Crystal  Space group  System  Functional  Remark  Result  expt.
AlAgS2  R-3m  -3.6% uniaxial strain along [1-100]  HSE  -  volume 19.3 Å^3/atom  unstrained AlAgS2 (P3m1): volume = 18.14 Å³/atom (diffraction)
HfSn2SSe5  P3m1  -  r2SCAN+D3(BJ)  -  hole eff. mass (directional harmonic avg.) 0.556 m_0  -
AlRbSiO4  I-4  -  r²SCAN  -  volume 16.4 Å^3/atom  -
Fe2Pd4CuPt  Cmmm  at 12 GPa  GGA-PBEsol  without LO-TO splitting  highest-frequency Γ mode without LO–TO splitting 281 cm-1  -
SnZnCu2S4  I-42m  -  GGA-PBEsol  without LO-TO splitting  highest-frequency Γ mode without LO–TO splitting 343 cm-1  SnZnCu2S4 (I-4): highest zone-centre phonon = 352 cm⁻¹ (single crystal, polarised Raman scattering)
Ba4SSe3  Cmmm  +1.2% biaxial strain in the (100) plane  GGA-PBEsol  -  volume 34.8 Å^3/atom  -
YSO  Cmce  -  SevenNet-l3i5 (machine-learned potential)  -  min. optical phonon freq. at Γ (imag. as negative) 107.3 cm-1  -
ordered PdIn0.5Al0.5  P4/mmm  -  HISS  -  second-order elastic constant C13 122.7 GPa; second-order elastic constant C33 193.0 GPa; second-order elastic constant C44 69.72 GPa; Voigt-Reuss-Hill Poisson ratio ν_VRH 0.341; polycrystalline P-wave velocity 4.823 km/s; polycrystalline shear wave velocity 2.371 km/s  -
Al4Ti2Y  I4/mmm  -  r²SCAN  -  volume 18.3 Å^3/atom  -
WZnN2  P63/mmc  -  SCAN  -  effective mass of electrons 0.45 m_0  -
Cd3HgS2Se2  R3m  -  optB86b-vdW  -  volume 27.4 Å^3/atom  -
In4NP2Bi  P3m1  -  GGA-PBEsol  without LO-TO splitting  highest-frequency Γ mode without LO–TO splitting 506 cm-1  -
IF3  Cmc21  at 1 GPa  PET-MAD-S 1.6+D3(BJ) (machine-learned potential)  doubtful: this method may have relaxed the cell to another structure than the given one  min. optical phonon freq. at Γ (imag. as negative) 47.32 cm-1  -
AlGaAs2Sb4  Cm  -  r²SCAN  -  min. optical phonon freq. at Γ (imag. as negative) 25.76 cm-1  -
BaMgAu2Zn  I-4m2  -  HSE12s+SOC  -  calculated bandgap energy 0.00 eV  -
Zn2Au2Sr  I4/mmm  -  optPBE-vdW  -  volume 22.3 Å^3/atom  -
Sr2NBr  R3m  -  RS-DDH  -  calculated direct band gap 3.368 eV  -
Cd2GeSiAs4  I-42m  -  BEEF-vdW  -  density of states within about 0.2 eV of the Fermi energy 0.241 states/eV per atom  -
Zn6S2TeSe3  P1  +1.5% uniaxial strain along [001]  r²SCAN  -  first-shell Te bond distance (max.) 2.615 Å; average Poisson strain -0.423 %  -
skippenite (Bi2Se2Te)  R-3m  at 3 GPa  BLYP+D3(BJ)  -  volume 28.8 Å^3/atom  Bi2Se2Te (R-3m) at ambient pressure: volume = 29.43 Å³/atom (diffraction)
AgAlY2  Fm-3m  -  r2SCAN+SOC  -  volume 24.1 Å^3/atom  -
MgZn3S2Se2  Pm  -  GGA-PBEsol  -  volume 21.6 Å^3/atom  -
LiPdZr4  P4/mmm  -  HSE  -  calculated bandgap energy 0.00 eV  -
NbTi3C2N2  I4/mmm  -  PET-OMAD-S (machine-learned potential)  -  bulk elastic modulus 250 GPa  -